First-principles data

Formula & Symmetry & System & Method & Result & observed \\
\hline
Cs$_{3}$GaO$_{3}$ & P2$_{1}$/c & - & DFT (r2SCAN) & density 5.17 g/cm³; energy above competing phases -87 meV/atom; cohesive energy 3.62 eV/atom & - \\
BeSiS$_{3}$ & I$\bar{4}$2d & temperature: 300 & r²SCAN+rVV10 & lattice thermal conductivity along c at 300 K by the Boltzmann equation in r2SCAN 19.25 W/(m K) & - \\
YHSe & P$\bar{6}$m2 & - & TASK & theoretical excess of the least direct gap over the band gap in TASK 0.18 eV & - \\
Cs$_{2}$K$_{4}$Pd$_{3}$C$_{6}$ & C2/m & - & DFT (r2SCAN) & lattice thermal conductivity along a at 300 K by the Boltzmann equation in r2SCAN 0.84 W/(m K); lattice thermal conductivity along b at 300 K by the Boltzmann equation in r2SCAN 1.05 W/(m K); lattice thermal conductivity along c at 300 K by the Boltzmann equation in r2SCAN 9.57 W/(m K); free path beyond which half of the heat is carried at 300 K by the Boltzmann equation in r2SCAN 13.7 nm; mean lattice thermal conductivity with one isotope of each element at 300 K by the Boltzmann equation in r2SCAN 3.99 W/(m K); share of the heat-carrying phonons' scattering that is by four-phonon collisions at 300 K by the Boltzmann equation in r2SCAN 14.4 % & - \\
RuP3 & Im-3 & - & r²SCANh & volume 16.0 Å³/atom & - \\
VS & P6$_{3}$/mmc & - & Boltzmann equation in the hybrid HSE06 & mean width of the phonons, as a share of their frequency, in HSE06 at 300 K 0.7 % & - \\
AlBO$_{3}$ & P$\bar{6}$2c & - & DFT (r2SCAN) & volume 8.4 Å³/atom & AlBO3 (R-3c): volume 7.91 Å³/atom (diffraction) \\
Tl2Hg4AlBr4Cl5 & P1 & - & HSEsol & electronic permittivity 3.72; lowest optical vibration at Γ 13 cm⁻¹; highest vibration at Γ, with the longitudinal shift 517 cm⁻¹ & - \\